zinc-blende BP (F-43m), +1.5% biaxial strain in the (001) plane by PBEsol (remark: without LO-TO splitting) => highest-frequency Γ mode without LO–TO splitting 809 cm^-1 [observed: unstrained BP (zinc blende, F-43m): highest zone-centre phonon 794 cm⁻¹ (300 K, Raman scattering)]
Mg1 O2 Zn1 (P4̄m2), ε_biax = -1% in the (001) plane by LDA (remark: without LO-TO splitting) => highest-frequency Γ mode without LO–TO splitting 561 cm^-1
C2 Si1 Ti1 (R3m) by rev-vdW-DF2 (remark: without LO-TO splitting) => highest-frequency Γ mode without LO–TO splitting 742 cm^-1
Cd1 Te2 Zn1 (P3m1) by PBE (remark: without LO-TO splitting) => highest-frequency Γ mode without LO–TO splitting 165 cm^-1
Mo1 N2 W1 (P6₃/mmc), ε_biax = +1.5% in the (0001) plane by PBE (remark: without LO-TO splitting) => highest-frequency Γ mode without LO–TO splitting 541 cm^-1
HfNbTi2O8 (C2/m) by MACE-MPA-0 (machine-learned potential) (remark: without LO-TO splitting) => highest-frequency Γ mode without LO–TO splitting 651 cm^-1
Cd1 Pb1 Se1 Te1 (R3m) by AM05 (remark: without LO-TO splitting) => highest-frequency Γ mode without LO–TO splitting 128 cm^-1
rock salt lead selenide, ε_biax = +1% in the (111) plane by PET-OMAD-S (machine-learned potential) (remark: without LO-TO splitting) => highest-frequency Γ mode without LO–TO splitting 52 cm^-1 [observed: unstrained PbSe (NaCl type, Fm-3m): zone-centre TO phonon 44 cm⁻¹ (77 K)]
As1 In4 P2 Sb1 (P4̄m2) by r2SCAN (remark: without LO-TO splitting) => highest-frequency Γ mode without LO–TO splitting 309 cm^-1
Al1 Ga2 N3 (Imm2) by PET-OMat-S (machine-learned potential) (remark: without LO-TO splitting) => highest-frequency Γ mode without LO–TO splitting 687 cm^-1
Co1 Ti1 (Pm3̄m), (001) in-plane biaxial strain of +1.5%, no out-of-plane cell relaxation by MEAM (force field) (remark: without LO-TO splitting) => highest-frequency Γ mode without LO–TO splitting 301 cm^-1
In1 La2 O6 Ti1 (P4/mmm) by SevenNet-0 (machine-learned potential) (remark: without LO-TO splitting) => highest-frequency Γ mode without LO–TO splitting 751 cm^-1